## Hg2AuBi (F-43m), at 6 GPa
DFT (LDA) results
DOS near E_F (about ±0.2 eV): 0.464 states/eV per atom
average Fermi velocity: 8.243 10⁵ m/s

## CaGaAl2As (P3m1)
DFT-PBE results
DOS near E_F (about ±0.2 eV): 0.225 states/eV per atom

## orthorhombic PdPt3 (Pmmm)
DFT-PBEsol results
DOS near E_F (about ±0.2 eV): 1.804 states/eV per atom
average Fermi velocity: 3.065 10⁵ m/s

## tetragonal BaMnSb2 (I4/mmm), strained +5.4% in shear between [110] and [001]
vdW-DF-cx results
remark: not the ground state
DOS near E_F (about ±0.2 eV): 0.782 states/eV per atom
spin polarization near E_F: -15.09 %
largest on-site spin moment: 3.868 μ_B
experimental value: BaMnSb2 (I4/mmm): ordered moment = 3.95 μB (for Mn, at 4 K, by neutron diffraction, on a single crystal)